Calculated properties

According to r²SCAN, Sc3Co2Al (space group Fd-3m, No. 227) has a V/N of 16.9 Å³/atom.

In experiments on BaRuO3 (R-3m), the volume is 13.78 Å³/atom (diffraction). At the r²SCAN level, barium ruthenium trioxide (BaRuO3) (space group P63/mmc, No. 194) shows a V/N of 14.5 Å³/atom.

At the r²SCAN level, In5Ga3N8 (space group P-4) shows a V/N of 13.9 Å³/atom.

Experimentally, Ca2Sb2O7 (Fd-3m) has a volume of 12.27 Å³/atom (diffraction). At the HSEsol level, Ca2Sb2O7 (space group Fd-3m) shows a V/N of 12.3 Å³/atom.

At the r²SCAN level, NiZrN2 (space group R-3m) shows a V/N of 10.6 Å³/atom.

According to r2SCAN+rVV10, PdInTe4 (space group Cmcm, No. 63) has a V/N of 29.2 Å³/atom.

According to r²SCAN, NiPt3Si (space group Pmma, No. 51) has a V/N of 14.5 Å³/atom.

At the r²SCAN level, Al5Si (space group Cmmm, No. 65) shows a V/N of 15.5 Å³/atom.

According to HSE06+D3, LiLaCu2Se3 (space group Pnma, No. 62) has a V/N of 18.9 Å³/atom.

In experiments on Rb2GeO3 (P21/c), the volume is 19.72 Å³/atom (diffraction). At the HSE06 level, Rb2GeO3 (space group Cmc21, No. 36) (non-spin-polarized) shows a V/N of 20.3 Å³/atom.

In experiments on BaLa2ZnO5 (I4/mcm), the volume is 15.38 Å³/atom (diffraction). At the HSE06 level, BaLa2ZnO5 (space group I4/mcm, No. 140) shows a V/N of 15.3 Å³/atom.

According to r2SCAN+rVV10, MoHg7As6P7 (space group R3, No. 146) has a V/N of 23.6 Å³/atom.